Calculated properties

compound; symmetry; system; method; result; experimental value
AuCu2Ti; F-43m; -; DFT (PBE); volume 15 Å^3/atom; -
BaSrNb2O6 (barium strontium niobium oxide); P4/mmm; -; DFT (PBE); DOS at E_F 0.247 states/eV per atom; -
Ge2Si3; C2/m; +2% biaxial strain in the (001) plane; DFT (r2SCAN); effective mass of electrons 0.26 m₀; -
ZrMoN2 (zirconium molybdenum nitride); P-6m2; -0.5% uniaxial strain along [1-100]; DFT (PBE); "unit-cell parameter a 2.994 Å; cell length c 5.662 Å; theoretical density 8.105 g/cc; average nearest-neighbour interatomic distance 2.194 Å; smallest first-neighbour distance of nitrogen 2.153 Å; longest N bond length in the first coordination shell 2.571 Å"; -
Cu-Al-Ga compound Cu7Al2Ga2; P-6m2; +3% uniaxial strain along [1-100]; DFT (PBE); volume 14 Å^3/atom; -
Y2O3 (yttrium oxide); Pccn; -; DFT (PBEsol); volume 14 Å^3/atom; Y2O3 (Ia-3): volume 14.91 Å³/atom (diffraction)
TiNbO4 (titanium niobium oxide); P-4m2; -; WC; "average DOS within approximately ±0.2 eV of the Fermi level 0.704 states/eV per atom; spin polarization near E_F 83.84 %; maximum local spin moment 0.358 μ_B"; -
Ge3N2P2; Pm; -; SevenNet-0 (machine-learned potential); lowest zone-center optical phonon frequency (negative if imaginary) 34.32 cm-1; -
Hf3NbO8 (hafnium niobium oxide); P-4m2; -1.6% biaxial strain in the (110) plane; DFT (PBE); "strain energy E_s 7.471 meV atom⁻¹; average of the two in-plane principal stresses (tension taken as positive) -6.634 GPa"; -
B1 PbS; -; -; DFT (PBE); volume 27 Å^3/atom; volume 26.06 Å³/atom (250 K, diffraction)
K-Al-Ga compound K2Al3Ga3; R3m; -; DFT (PBEsol); average DOS within approximately ±0.2 eV of the Fermi level 0.266 states/eV per atom; -
Nb8AsP7; C2; -0.75% biaxial strain in the (001) plane; PET-MAD-S 1.6 (machine-learned potential); "strain energy E_s 2.259 meV atom⁻¹; average of the two in-plane principal stresses (tension taken as positive) -2.967 GPa"; -
cotunnite (PbCl2); -; +3.6% biaxial strain in the (010) plane, other dimensions held; DFT (PBEsol); "lowest zone-center optical phonon frequency (negative if imaginary) 14.98 cm-1; mean clamped-ion dielectric constant 4.815; directionally averaged long-wavelength refractive index 2.194"; unstrained PbCl2 (Pnma): electronic permittivity 4.5 (square of refractive index), refractive index 2.217 (293 K)
InGa2AlO6; R3; +0.5% biaxial strain in the (0001) plane; DFT (PBE); "strain energy E_s 0.583 meV atom⁻¹; average of the two in-plane principal stresses (tension taken as positive) 2.073 GPa"; -
t-ZrO2; -; +2.4% biaxial strain in the (001) plane; SevenNet-l3i5 (machine-learned potential); lowest zone-center optical phonon frequency (negative if imaginary) -62.70 cm-1; -
CdPtGe2O4; Cm; -; rev-vdW-DF2; formation energy -0.9 eV per atom; -